Compound & Space group & System & Functional & Remark & Highest-frequency Γ mode without LO–TO splitting [1/cm] & experimental value \\
\hline
BaMgCu & P-6m2 & - & r2SCAN & without LO-TO splitting & 205 & - \\
TiGe & P-6m2 & - & PBEsol & without LO-TO splitting & 346 & - \\
Ti$_5$Ga & Cmmm & +1% strain applied along the [001] axis & SevenNet-0 (machine-learned potential) & doubtful: it relaxed to a cell whose proportions differ from the given one's by over 8%; without LO-TO splitting & 177 & - \\
BaMgIn$_3$ & I4mm & - & PBEsol & without LO-TO splitting & 257 & - \\
WC-type RuB & - & +3.6% equibiaxial strain in (11-20) & HSE06 & without LO-TO splitting & 489 & - \\
KLuRuH6 & F-43m & - & PET-OMAD-S (machine-learned potential) & without LO-TO splitting & 1833 & - \\
BaSI & Immm & - & PET-MAD-S 1.6 (machine-learned potential) & without LO-TO splitting & 493 & - \\
Ga$_3$Sb$_3$Te$_4$Se$_2$ & P-1 & cell parameters taken from Ga$_3$Bi$_3$Te$_4$Se$_2$ & PBEsol & without LO-TO splitting & 138 & - \\
alpha′-Ga$_2$S$_3$ & Cc & -1.5% uniaxial deformation along [010], cell otherwise fixed & r2SCAN & without LO-TO splitting & 408 & unstrained Ga2S3 (Cc): highest zone-centre phonon 411 cm⁻¹ (powder, infrared spectroscopy) \\
MgPd5 & Cmmm & at 3 GPa & HSE06 & without LO-TO splitting & 263 & - \\
LaAgSb$_2$ & P4/nmm & - & PBEsol & without LO-TO splitting & 160 & highest zone-centre phonon 151 cm⁻¹ (single crystal, 295 K, Raman) \\
LiMgPdSn-type VFeCoSi & - & cell parameters taken from VFeCoGa & SevenNet-l3i5 (machine-learned potential) & without LO-TO splitting & 260 & - \\
Y$_3$LiAl$_2$ & P4/mmm & cell parameters taken from Sc$_3$LiAl$_2$ & r2SCAN & without LO-TO splitting & 393 & - \\
YRhC$_2$ & Amm2 & +1% strain applied along the [010] axis & PET-MAD-S 1.6 (machine-learned potential) & without LO-TO splitting & 1415 & - \\
LaLuCu$_2$O$_2$Se$_2$ & P4mm & -2.4% uniaxial deformation along [100], cell otherwise fixed & r2SCAN & without LO-TO splitting & 513 & - \\
ZrSn$_2$Ga & I4/mmm & - & PBEsol & without LO-TO splitting & 160 & - \\
Mg2Cd3Se5 & R-3m & - & HSE06 & without LO-TO splitting & 300 & - \\
AgCuHgSnS$_4$ & I-4 & - & r2SCAN & without LO-TO splitting & 334 & - \\
W$_2$TiMoSe$_8$ & Pmm2 & shear strain of +0.75% between the [010] and [100] directions & r2SCAN+rVV10 & without LO-TO splitting & 333 & - \\
RuIn$_2$ & Fddd & at a pressure of 3 GPa & HSE06 & without LO-TO splitting & 236 & - \\
YHOSe & P2$_1$/m & -3% equibiaxial strain in (001) & r2SCAN & without LO-TO splitting & 3652 & - \\
In$_4$As$_3$P & Cm & - & r2SCAN & without LO-TO splitting & 302 & - \\
Rb4HClBr2 & P2/m & -3% uniaxial strain along [001], other dimensions held & PBEsol & without LO-TO splitting & 487 & - \\
orthorhombic F3 Li2 Rb1 & Immm & - & PET-MAD-S 1.6 (machine-learned potential) & without LO-TO splitting & 465 & - \\